Within PET-MAD-S 1.6 (machine-learned potential), HfTa2 [Fd-3m, no. 227] (remark: without LO-TO splitting) is found to have a highest-frequency Γ mode without LO–TO splitting of 207 cm⁻¹.
MgSc2SiO6 [P-6m2, no. 187] was studied in MACE-MPA-0+D3(BJ) (machine-learned potential) (remark: without LO-TO splitting), where its highest-frequency Γ mode without LO–TO splitting equals 1031 cm⁻¹.
Within DFT-PBEsol, YAlO3 [R-3c] (-3.6% uniaxial strain along [0001]) (remark: without LO-TO splitting) is found to have a highest-frequency Γ mode without LO–TO splitting of 784 cm⁻¹.
Within MACE-MPA-0 (machine-learned potential), Al2RuFeO6 [R3, no. 146] (remark: without LO-TO splitting) is found to have a highest-frequency Γ mode without LO–TO splitting of 600 cm⁻¹.
MgCd2Se2Te [P3m1, no. 156] was studied in DFT-PBE (remark: without LO-TO splitting), where its highest-frequency Γ mode without LO–TO splitting equals 289 cm⁻¹.
Within MACE-MPA-0 (machine-learned potential), RhCoAl4 [P4/mmm, no. 123] (remark: without LO-TO splitting) is found to have a highest-frequency Γ mode without LO–TO splitting of 362 cm⁻¹.
Within DFT-PBEsol, B1 magnesium oxide (+3% biaxial (111) strain at constant perpendicular cell length) (remark: without LO-TO splitting) is found to have a highest-frequency Γ mode without LO–TO splitting of 337 cm⁻¹. Experimentally, unstrained MgO (rocksalt, Fm-3m) has a highest zone-centre phonon of 396 cm⁻¹ (single crystal, 300 K, infrared spectroscopic ellipsometry).
TiBiFe2O6 [R3, no. 146] was studied in CHGNet 0.3.0 (machine-learned potential) (remark: without LO-TO splitting), where its highest-frequency Γ mode without LO–TO splitting equals 587 cm⁻¹.
spinel magnesium gallate [Fd-3m, no. 227] (at 3 GPa) was studied in DFT-PBEsol (remark: without LO-TO splitting), where its highest-frequency Γ mode without LO–TO splitting equals 697 cm⁻¹. Experiment gives MgGa2O4 (alloy, Fd-3m) at ambient pressure a highest zone-centre phonon of 744 cm⁻¹ (Raman).
vacancy-ordered double perovskite Cs2PdI6 was studied in DFT-r2SCAN (remark: without LO-TO splitting), where its highest-frequency Γ mode without LO–TO splitting equals 195 cm⁻¹.
wurtzite zinc oxide was studied in DFT-PBE (remark: without LO-TO splitting), where its highest-frequency Γ mode without LO–TO splitting equals 509 cm⁻¹. In the lab, it shows a highest zone-centre phonon of 552 cm⁻¹ (the silent B1 mode, at 10 K, by inelastic neutron scattering, on a single crystal).
Within DFT-PBEsol, alpha-AlF3 [R-3c] (+0.75% shear strain between [1-100] and [11-20]) (remark: without LO-TO splitting) is found to have a highest-frequency Γ mode without LO–TO splitting of 694 cm⁻¹.
Within DFT-PBE, GeSnSTe [R3m, no. 160] (remark: without LO-TO splitting) is found to have a highest-frequency Γ mode without LO–TO splitting of 198 cm⁻¹.
Within DFT-PBEsol, Zn2SSe [R3m, no. 160] (remark: without LO-TO splitting) is found to have a highest-frequency Γ mode without LO–TO splitting of 301 cm⁻¹.
Mg3Zr3Tl2 [Amm2, no. 38] was studied in MACE-MPA-0 (machine-learned potential) (remark: without LO-TO splitting), where its highest-frequency Γ mode without LO–TO splitting equals 228 cm⁻¹.
Within MACE-MPA-0 (machine-learned potential), CuCd2GaSe4 [Cm] (remark: without LO-TO splitting) is found to have a highest-frequency Γ mode without LO–TO splitting of 212 cm⁻¹.